First-principles data

Within HSE06, tantalum incorporated on the scandium sublattice (TaSc) in ScTi2InC (P2/m) (1 in every 6 substituted) is found to have a density of states within about 0.4 eV of the Fermi level of 0.477 states/eV per atom.
Within LDA, Fe4CoNi15 (P4/mmm) is found to have a density of states within about 0.4 eV of the Fermi level of 1.122 states/eV per atom, a spin polarisation near the Fermi level of -60.93 % and a largest spin moment on one atom of 2.764 μB.
Within LDA, CuO2Br(11-20) surface (R-3m) (film thickness 4.7 Å) is found to have a density of states within about 0.2 eV of the Fermi level of 0.774 states/eV per atom and a largest spin moment on one atom of 0.000 μB.
antifluorite Li2O(311) surface (film thickness 13.8 Å) was studied in r2SCAN+D3(BJ)-ATM, where its electron affinity equals 1.22 eV.
The (100) surface of Sn4PSe3 (I4/mmm) (5.8 Å film) was studied in LDA (remark: doubtful: it includes the strain energy of another functional's geometry), where its surface energy equals 0.28 J/m².
Ba2SrS3 (P-3m1) was studied in LDA, where its hole mass (harmonic mean over directions) equals 0.534 m_e.
Within r²SCAN, oxygen incorporated on the fluorine sublattice (OF) (site 1 of 3) in CuSiF6 (P-1) (doped with 4.17% oxygen) (remark: doubtful: the cell isn't fully relaxed) is found to have a net spin moment of the cell of 5 μB and a largest spin moment on one atom of 0.836 μB.
Experimentally, YH3O3 (P63/m) has a formation enthalpy of -339.5 kcal/mol, or -2.103 eV/atom (298 K). hexagonal YH3O3 was studied in SCAN (remark: doubtful: it includes the strain energy of another functional's geometry), where its energy of formation equals -2.16 eV per atom.
Sr2IrBiO6 (P-1) was studied in GGA-PBEsol (remark: not the ground state), where its density equals 7.921 g/cm³, its mean distance to the nearest neighbour equals 2.107 Å, its lattice constant a equals 5.670 Å, its lattice constant b equals 5.779 Å, its lattice constant c equals 5.887 Å and its mean distance from Sr to its 12 nearest neighbours equals 2.944 Å.
Within HSE06, a neutral indium vacancy (VIn) (site 2 of 3) in Sc3In5 (Cmmm) (32-atom supercell, In-rich conditions) (remark: doubtful: it includes the strain energy of another functional's geometry) is found to have a defect formation energy of 1.63 eV.
Germanium incorporated on the tin sublattice (GeSn) (10-fold site) in Au7In6Sn2 (R3) (1 in every 4 substituted) was studied in r2SCAN+SOC, where its density of states within about 0.4 eV of the Fermi level equals 0.360 states/eV per atom.
HfTiInN (P-3m1) was studied in GGA-PBEsol, where its lowest optical phonon at the zone centre (negative if imaginary) equals 62.61 cm⁻¹.
In experiments on Mo3Si (Pm-3n), the formation enthalpy is -125 kJ/mol (give or take 0.016, at 298 K, by combustion calorimetry). A15 Mo3Si (Pm-3n) was studied in PET-OMat-S (machine-learned potential), where its energy of formation equals -0.33 eV per atom.
Within TM, BaPdCu5P2 (P4/mmm) is found to have a density of states within about 0.4 eV of the Fermi level of 0.358 states/eV per atom.
Within WC, orthorhombic LaYO3(001) surface (film thickness 8.8 Å) is found to have an ionization potential of 5.03 eV.
Within HSE06, Ru2O5 (C2/m) is found to have a calculated band gap of 0.00 eV.